First-principles data

CoNi3Si8 (Cmmm), +6.75% shear strain between [100] and [001]
functional: GGA-PBE
average DOS within approximately ±0.4 eV of the Fermi level: 0.203 states/eV per atom

W2Mo3 (C2/m), -1% uniaxial strain parallel to [001]
functional: r²SCAN
a-axis lattice constant: 13.07 Å
b-axis lattice constant: 4.482 Å
cell length c: 2.714 Å
crystal density: 13.82 g/cm^3
average nearest-neighbor distance: 2.714 Å
shortest Mo–X distance (X in the first shell): 2.714 Å

La3CoBr3 (Pm-3m)
functional: GGA-PBE
calculated E_gap: 0.0 eV

CaSe2 (I4/mmm)
functional: PBEsol+D3
cell volume per atom: 24 Å³ per atom

NaNiSe2 (C2/c)
functional: GGA-PBEsol
heat of formation: -0.5 eV per atom

Hg3Sb (Pmmm)
functional: GGA-PBEsol
average DOS within approximately ±0.2 eV of the Fermi level: 0.405 states/eV per atom
Fermi velocity averaged over the Fermi surface: 9.331 10⁵ m/s

In4Se3S (Cm)
functional: HSE06@PBE
calculated E_gap: 1.1 eV

Zr2Rh4AlSb (R-3m)
functional: rVV10
heat of formation: -0.8 eV per atom

KEuPd5Zn5 (Cmm2)
functional: GGA-PBEsol
heat of formation: -0.4 eV per atom

rutile (TiO2)
functional: GFN1-xTB (tight binding)
cell volume per atom: 9 Å³ per atom
experimental value: volume 10.41 Å³/atom (diffraction)

SnGeO4 (I4_1md), (001)-plane biaxial strain: -1.5%
functional: GGA-PBEsol
average electron effective mass: 0.20 m_0

Li4SiCO6 (C2)
functional: MACE-MPA-0 (machine-learned potential)
remark: without LO-TO splitting
highest Γ-point phonon frequency: 1352 cm-1